[r2SCAN] Na₂Pd₂US₄ (C2/m): cell volume per atom = 20.4 A^3/atom
[r2SCAN] MnCo₂Zn (P4/mmm): cell volume per atom = 11.6 A^3/atom
[r2SCAN+rVV10] RbHgSe (Pmm2): cell volume per atom = 42.1 A^3/atom
[r2SCAN] Sc₂MnFeGe₂C (Cm): cell volume per atom = 14.9 A^3/atom
[r2SCAN] Sr₂NiPt₃Ga₄ (P-4m2): cell volume per atom = 19.3 A^3/atom
[r2SCAN] Y₂MnIr₃ (R-3m): cell volume per atom = 17.8 A^3/atom
[r2SCAN+rVV10] Ba₆AuAs₂P (P2₁/c): cell volume per atom = 39.9 A^3/atom
[r2SCAN] Ba6Nd2Ti4O17 (P63/mmc): cell volume per atom = 16.3 A^3/atom [expt.: volume = 16.05 Å³/atom (diffraction)]
[r2SCAN] LaPt2Ga3 (Cmcm): cell volume per atom = 18.8 A^3/atom
[r2SCAN] Ca₂Pt₂Zn (Immm): cell volume per atom = 20.9 A^3/atom
[r2SCAN] Ba₂Pt₄GeSb₃ (P-4m2): cell volume per atom = 23.5 A^3/atom
[r2SCAN] NaCu₃V₄O₁₂ (Im-3): cell volume per atom = 9.4 A^3/atom
[r2SCAN] CaTiO₃ (Imma): cell volume per atom = 11.2 A^3/atom [expt.: CaTiO3 (Pnma): volume = 11.18 Å³/atom (diffraction)]
[r2SCAN] CrCo3Ni12 (P4/mmm): cell volume per atom = 10.8 A^3/atom
[r2SCAN] Mg₅Pt₄Zn₄ (I4/m): cell volume per atom = 16.8 A^3/atom
[r2SCAN] K3Cr4O12(PO4) (Cc): cell volume per atom = 16.3 A^3/atom [expt.: volume = 16.47 Å³/atom (diffraction)]
[r2SCAN] Sr₃GaRhO₆ (R-3c): cell volume per atom = 13.2 A^3/atom
[r2SCAN] Ti2Mo2Ru (I4/mmm): cell volume per atom = 15.2 A^3/atom
[r2SCAN] Co₃NiAs₁₂ (R-3): cell volume per atom = 17.4 A^3/atom
[r2SCAN] Ti₃In (I4/mmm): cell volume per atom = 18.2 A^3/atom
[r2SCAN+rVV10] RbSc₅Se₈ (C2/m): cell volume per atom = 25.4 A^3/atom
[r2SCAN] CaCu2Al2 (I4/mmm): cell volume per atom = 18.2 A^3/atom
[r2SCAN] MgNbRu₂ (Fm-3m): cell volume per atom = 15.1 A^3/atom
[r2SCAN+rVV10] Cs₃Sr₂UTe₆ (C2/m): cell volume per atom = 42.2 A^3/atom